First-principles data

PBE gives the (10-10) surface of PdNiSi (P-62m) (21.2 Å film) a work function φ of 4.71 eV.

PBE0@PBE predicts that the (11-20) facet of ferroelectric lithium tantalate (R3c) (7.7 Å thick film) has an E_vac − E_CBM of 2.94 eV.

PBE predicts that ordered Ba0.5Sr0.25Ca0.25ZrO3 (I4/mmm) has an average volume per atom of 14.7 Å³ per atom.

PBEsol gives the (100) surface of RuB2 (Pmmn) (5.7 Å film) an average nearest-neighbor distance of 1.852 Å, a film thickness (nucleus to nucleus) of 4.112 Å and a minimum nearest-neighbour distance of 1.699 Å.

PBEsol predicts that a Zn_{Ag} center (site 1 of 2) in epsilon-SnAg3 (Pmmn) (doped with 8.33% zinc) has a lattice parameter a of 4.753 Å, a cell length b of 5.903 Å, a c of 5.157 Å, a mean dopant-site bond length (CN = 12) of 2.938 Å and a relative variation of the volume per atom of -0.422 %.

PBE predicts that ordered Mg0.4Hg0.2Zn0.4Te (R3m) has a lattice parameter a of 4.529 Å, a c of 55.62 Å, a density of 5.133 g cm⁻³, an average nearest-neighbor distance of 2.749 Å and a minimum nearest-neighbour distance of 2.680 Å.

PBEsol predicts that MoZrTe8 (P422) has a density of states within about 0.4 eV of the Fermi energy of 0.344 states/eV per atom.

r2SCAN predicts that the (100) facet of rutile titanium dioxide (9.2 Å thick film) has an ionization potential (IP) of 8.03 eV. As measured, TiO2 (P42/mnm) has an ionisation energy of 8.2 eV ((110) face).